crystal, symmetry, theory, remark, result, experimental value
SrRe2O8 (strontium perrhenate), "I4/m, no. 87", GGA-PBE, -, magnetic moment 0.00 μB/atom, -
Cs3FeCl2F4, P4/mmm, r2SCAN+U+rVV10, -, formation energy -2.63 eV/atom, -
AuCd-type MoPt, -, r²SCAN, -, formation energy -0.35 eV/atom, -
Sr3Fe2O5Br2, "I4/mmm, no. 139", r2SCAN linear response, -, magnon bandwidth by linear response 127 meV; Curie-Weiss temperature by linear response -1184 K; magnon speed by linear response 45.8 km/s, -
Tl2HgTe2, "P2_1/c, no. 14", r2SCAN+rVV10, -, formation energy -0.21 eV/atom, -
TlAgSe, "Pnma, no. 62", HSE, -, computed least direct gap 1.22 eV, -
Cs3TlF4, "I4/mmm, no. 139", r2SCAN+rVV10, -, formation energy -2.63 eV/atom, -
La2MgNiO6, R-3, r²SCAN, -, computed band gap 1.66 eV, -
ZrBeZn, "P6_3mc, no. 186", r²SCAN, -, magnetic moment 0.00 μB/atom, -
K2AgVSe4, "Fddd, no. 70", GGA-PBE, -, density 3.80 g/cm³; cohesive energy 3.38 eV/atom, -
RbMn2Cl6, P4/mmm, r2SCAN+U+rVV10, -, density 2.90 g/cm³; energy above competing phases 77 meV/atom; states at Fermi level 0.15 per eV per atom, -
RuGa2, "Fddd, no. 70", GGA-PBE, -, computed least direct gap 0.85 eV, -
MnFeO3, "Cc, no. 9", r²SCAN, -, volume 10.0 Å³/atom, -
CaWN2, "P6_3/mmc, no. 194", HSE, -, computed least direct gap 1.58 eV, -
Na2CoH5, "P4/mmm, no. 123", HSE, -, computed least direct gap 2.80 eV, -
La2MgRuO6, P21/c, r²SCAN, -, magnetic moment 0.20 μB/atom, -
Fe(OH)2F, "Cc, no. 9", HSE, -, computed band gap 4.01 eV, -
CrFeP, Pnma, r²SCAN, -, formation energy -0.51 eV/atom, -
CsPbBr2Cl, "Pnma, no. 62", GGA-PBEsol, -, magnetic moment 0.00 μB/atom, -
Ba3Ho4O9, "P-6, no. 174", HSE, 4f levels left out, computed band gap 4.63 eV, -
BaMgAsF, "P4/nmm, no. 129", HSE, -, computed least direct gap 2.20 eV; density 4.56 g/cm³; energy above competing phases -22 meV/atom, -
LiLa2NiO5, Cmcm, r²SCAN, -, formation energy -2.65 eV/atom, -
HfZrI4, "Pm, no. 6", HSE, -, formation energy -0.95 eV/atom, -
CsPO3, Pnma, GGA-PBE, -, formation energy -2.25 eV/atom, "CsPO3 (P21/c): formation enthalpy -1241 kJ/mol (298.15 K, National Bureau of Standards evaluation)"